How well do first-principles methods describe alacránite (As8S9) (P2/c)?

Volume. Calculations give 23.34 Å³/atom with HSE06+D3. Experiment gives 24.85 Å³/atom (diffraction) and 25.21 Å³/atom (diffraction).

Density. Calculations give 3.72 g/cm³ with HSE06+D3. Experiment gives 3.43 g/cm³ (alacranite, calculated from cell, X-ray cell).